DFT results

With r2SCAN, we obtain for a substitutional cobalt impurity at the ruthenium site (CoRu) in tetragonal GaIr₆Ru in P4/mmm, tetragonal (1 in 4) a mean density of states in a window of roughly ±0.4 eV centred on EF of 0.710 states/eV per atom, a DOS spin polarization near EF of 3.21 %, a net spin magnetisation per cell of 2.462 μ_B and a largest atomic spin magnetic moment of 2.057 μ_B.
Calculations on a substitutional cerium impurity at the calcium site (CeCa) in monoclinic CaAl₂O₄ (monocalcium aluminate) in P2₁/m, monoclinic (1 in 4) with PBEsol+U yield a net spin magnetisation per cell of 2 μ_B and a largest atomic spin magnetic moment of 1.215 μ_B.
Calculations on a sheet of LaBrI2 in Cmcm (1 layer) with HSE06+D3 yield an ionization potential (IP) of 6.9 eV.
With HSE06, we obtain for a (110)-cut slab of InPtMg (about 11 Å thick, with Pb for the outermost In) a mean density of states in a window of roughly ±0.2 eV centred on EF of 0.411 states/eV per atom.
Calculations on orthorhombic Sn₂AuAgSb₂ in Pca2₁, orthorhombic with PBEsol yield a mean bond length at the Ag site for 6-fold coordination of 2.755 angstrom.
Calculations on orthorhombic ZnCs₂Cl₃F₂ in Amm2, orthorhombic with r2SCAN yield a mean nearest-neighbour distance of Cl of 2.383 angstrom.
With HSE06, we obtain for a neutral cerium antisite on the aluminum site (CeAl) in hexagonal AlIrCeH₂ in P6₃/mmc, hexagonal (30-atom cell, from the pure elements) (remark: doubtful: it includes the strain energy of another functional's geometry) a formation energy of -2.3 eV.
With HSE12s, we obtain for an atomically thin sheet of Ga₃SeS₂ (remark: doubtful) an ionization potential (IP) of 6.5 eV.
With r2SCAN+rVV10, we obtain for rhombohedral CrCsTe₂ in R3m, rhombohedral a largest atomic spin magnetic moment of 3.376 μ_B.
Calculations on monoclinic Al₂Ag₂S₃Te in C2, monoclinic with PET-OMAD-S (machine-learned potential) yield a formation enthalpy of -0.6 eV atom⁻¹.
With optB86b-vdW, we obtain for a substitutional cadmium impurity at the scandium site (CdSc) in monoclinic Tl₂ScLaSe₄ in P2/m, monoclinic (1 in 4) (remark: doubtful: it includes the strain energy of another functional's geometry) a substitution energy of 3.7 eV.
With MACE-MPA-0 (machine-learned potential), we obtain for monoclinic Ag₃Ni₄Co₅ in Cm, monoclinic a volume per atom of 13 Å^3/atom.
With r2SCAN+D4+SOC, we obtain for triclinic GaAlZn₂Ag₂Te₆ in P1, triclinic (remark: doubtful: it includes the strain energy of another functional's geometry) an excess enthalpy over a mechanical mixture of Cm AgZnGaTe₃ and Cm AgZnAlTe₃ of 0.285 meV/atom.
Calculations on the monoclinic ZnMnF₄(0 1 0) surface in P2₁/c, monoclinic (7.2 Å film) with PBEsol (remark: not the ground state) yield a magnetization M of 0.8 μB per atom.
With PBEsol+D3(BJ), we obtain for a substitutional tellurium impurity at the selenium site (TeSe) in orthorhombic Cd₃S₂Se in Fdd2, orthorhombic (1 in 4) a theoretical widest gap in the density of states around EF of 0.805 eV and a theoretical E_LUMO − E_HOMO of 0.805 eV.
Calculations on the cubic Sn₂Ir(3 1 1) surface in Fm-3m, cubic (9.6 Å film) with r2SCAN+SOC yield a workfunction of 4.7 eV.
Calculations on L12 Fe₃Ge with r2SCAN yield a mean density of states in a window of roughly ±0.4 eV centred on EF of 0.485 states/eV per atom, a DOS spin polarization near EF of -4.36 % and a largest atomic spin magnetic moment of 2.620 μ_B. In the lab, it shows an ordered moment of 2.2 μB (for Fe, by magnetisation measurements).
With PBEsol, we obtain for orthorhombic NiNb₇Zr in Imm2, orthorhombic a mean density of states in a window of roughly ±0.4 eV centred on EF of 1.054 states/eV per atom and an excess enthalpy over a mechanical mixture of I4/mmm Zr₈Ni and I4/mmm Nb₈Ni of 31.07 meV/atom.
Calculations on trigonal KAsSeO₆ in P312, trigonal with SevenNet-0 (machine-learned potential) yield a C44 of 17.24 GPa, a polycrystalline Poisson's ratio ν (Hill average) of 0.281, an aggregate compressional wave velocity VP of 5.399 km/s, a vt (polycrystal) of 2.981 km/s and an elastic-constant Debye temperature TD of 408.9 K.
With r2SCAN, we obtain for triclinic Y₅LaSbAs₅ in P1, triclinic a volume per atom of 26 Å^3/atom.
Calculations on monoclinic ZnLi₄N₂ in C2/m, monoclinic with TASK yield a median photon energy of the optical transitions of 6.219 eV.
With r2SCAN, we obtain for the trigonal Pd₇Rh₂(10-10) surface in P-31m, trigonal (8.2 Å film) a mean nearest-neighbour (NN) spacing of 2.634 angstrom, a distance between the top and bottom atomic planes of the slab of 6.821 angstrom and a closest atom–atom distance of 2.495 angstrom.
With optB88-vdW, we obtain for cubic Co₂Ta in Fd-3m, cubic a mean density of states in a window of roughly ±0.4 eV centred on EF of 1.400 states/eV per atom, a DOS spin polarization near EF of -8.60 % and a largest atomic spin magnetic moment of 0.277 μ_B.
With PET-OMat-S+D3(BJ) (machine-learned potential), we obtain for hexagonal PbBrI in P-62m, hexagonal a polycrystalline shear modulus in the Voigt-Reuss-Hill approximation of 9.17 GPa, a polycrystalline Young's modulus (Hill) of 25.39 GPa, a C11 of 45.26 GPa, a C12 of 37.18 GPa, a C13 of 30.98 GPa and a C33 of 43.28 GPa.